First-principles data

Experimentally, HfSiO4 (I41/amd) has a volume of 10.73 Å³/atom (diffraction). hafnon (hafnium silicate) was studied in r²SCAN, at 300 K with vibrations, where its volume at 300 K with vibrations by r2SCAN equals 10.85 Å³ per atom. monoclinic Ba2Bi2O2Te3 [C2/m] was studied in r²SCAN+rVV10, at 300 K with vibrations, where its volume at 300 K with vibrations by r2SCAN equals 30.41 Å³ per atom. Rb2NaGaF6 [Fm-3m] was studied in r²SCAN, at 300 K with vibrations, where its volume at 300 K with vibrations by r2SCAN equals 15.14 Å³ per atom. As measured, Zn2TiO4 (P4322) has a volume of 10.81 Å³/atom (diffraction). Within r²SCAN, at 300 K with vibrations, ordered inverse spinel zinc orthotitanate is found to have a volume at 300 K with vibrations by r2SCAN of 10.90 Å³ per atom.